CrO(PO4) (Pnma) by HSE06+D3 => volume per atom 11.7 Å3/atom
rhombohedral Bi₂Sn₃Te₆ (R3̄m, rhombohedral) by r²SCAN+rVV10 => shear modulus of elasticity 23 GPa, Young's modulus 58 GPa
orthorhombic BaCo₅P₃ (Cmcm, orthorhombic) by r2SCAN => D_calc 7.10 g/cc, decomposition energy ΔEd (compound minus competing phases) 95 meV/atom, atomisation energy per atom 4.52 eV/atom, DOS(EF) 0.32 per eV per atom
double perovskite barium zinc tungstate by r2SCAN => heat of formation -2.71 eV/atom
Fe4CoAl2 (R-3m) by r2SCAN => heat of formation -0.21 eV/atom
monoclinic Sr₂(CN₂)Cl₂ (C2/m, monoclinic) by r²SCAN+rVV10 => magnetic moment 0.00 Bohr magnetons per atom
cubic BiCu₆O₈Br (Fm3̄m, cubic) by r²SCAN+U => heat of formation -0.90 eV/atom
orthorhombic Ca₃MgTe₄ (Cmmm, orthorhombic) by r2SCAN => volume per atom 31.0 Å3/atom
tetragonal potassium azide (I4/mcm, tetragonal) by r2SCAN => B0 24 GPa [lab value: bulk modulus 18.6 GPa]
tetragonal MgAl₂SiN₄(102) (I4̄2m, tetragonal) by r2SCAN => surface formation energy 2.41 J m-2
KCu2S3 (Cmcm), (131) surface by r2SCAN => electron work function 4.68 eV
BeSiP2 (I-42d) by AFQMC on cohesion (with the RPA's size correction) => cohesive energy from auxiliary-field quantum Monte Carlo 4.30 eV/atom, correlation share of E_coh 39 %
orthorhombic HfCoSi₃ (Cmmm, orthorhombic), temperature: 300 by Boltzmann equation in r²SCAN (remark: without scattering by electrons; metallic, and in good metals electrons carry most of the heat; the lattice part leaves out scattering by electrons, so may be too high) => κl,avg (300 K, phonon BTE, r2SCAN) 12.31 W m-1 K-1, minimum principal component of κph(300 K) from the BTE at the r²SCAN level 9.37 W m-1 K-1, κL,max/κL,min at 300 K (r2SCAN, BTE) 1.55
orthorhombic Mn₃Fe (Immm, orthorhombic) by r2SCAN (remark: the magnetic order is undecided) => max. atomic moment 3.30 Bohr magnetons, saturation magnetization 0.00 T, magnitude of the spin polarization at the Fermi level 0.00 %
orthorhombic Ti₃Ru (Immm, orthorhombic) by the RPA on formation and cohesion (on r²SCAN's orbitals) => cohesive energy E_coh from ACFDT-RPA 5.46 eV/atom
B2 YIr (Pm3̄m, cubic) by r2SCAN => reaction energy for release of solid Y 0.83 eV per Y atom
columbite-type nickel(II) metavanadate by r²SCAN+U => shear modulus of elasticity 75 GPa, Young's modulus 196 GPa
rhombohedral InGeSe₃ (R3̄, rhombohedral) by r²SCAN+rVV10 => D_calc 5.52 g/cc, decomposition energy ΔEd (compound minus competing phases) -44 meV/atom, atomisation energy per atom 3.48 eV/atom
rhombohedral Ag₃BiTe₃ (R3̄, rhombohedral) by HSE06 => computed VBM–CBM gap 1.28 eV
rhombohedral CaGa₂Se₂S₂ (R3̄m, rhombohedral) by r²SCAN+rVV10 => D_calc 3.92 g/cc, atomisation energy per atom 4.04 eV/atom
tetragonal palladium monoselenide (PdSe) (P4₂/m, tetragonal) by r2SCAN => filled d-band upper edge position -0.84 eV
orthorhombic Sc₃Co₂Si₃(010) (Cmcm, orthorhombic) by r2SCAN => surface formation energy 1.36 J m-2
triclinic SbPO₂F₆ (P1̄, triclinic) by diffusion Monte Carlo on cohesion (with LDA's fixed nodes) => E_coh (DMC) 4.18 eV/atom
tetragonal La₂Ni₃As₄ (P4̄m2, tetragonal) by the RPA on the bulk modulus (on r²SCAN's orbitals) => random phase approximation (RPA) bulk modulus B 112 GPa
antifluorite Rb2O (Fm-3m) by diffusion Monte Carlo on cohesion (with LDA's fixed nodes, against r²SCAN) => ΔE_coh (DMC − DFT) 0.05 eV/atom
monoclinic Mg₂Ta₂O₇ (P2₁/c, monoclinic) by r2SCAN => D_calc 6.97 g/cc, decomposition energy ΔEd (compound minus competing phases) 56 meV/atom, atomisation energy per atom 6.63 eV/atom
diaspore (AlO(OH)) (Pnma) by r2SCAN => volume per atom 7.4 Å3/atom [lab value: volume 7.38 Å³/atom (diffraction)]
orthorhombic YMoO₃ (Pnma, orthorhombic) by r²SCANh => magnetic moment 0.00 Bohr magnetons per atom
Gd2Ni(SO4)2(TeO3)2 (P-1) by r²SCAN+U (remark: the magnetic order is undecided) => magnetic moment 0.76 Bohr magnetons per atom
B2 HfCo (Pm3̄m, cubic) by PBEsol+DMFT at 600 K with a fixed double counting => magnetic-ion character at the poorer band edge in DMFT, set to 0 if gapless or if a wide band determines the gap 0.00 %, average long-lived magnetic moment of the Co atoms from DMFT 0.49 Bohr magnetons
Sn3Se4 (Cmmm), (201) surface by r²SCAN+rVV10 => electron work function 4.83 eV
monoclinic Th₃B₂C₃ (P2/m, monoclinic) by PBEsol => heat of formation -0.42 eV/atom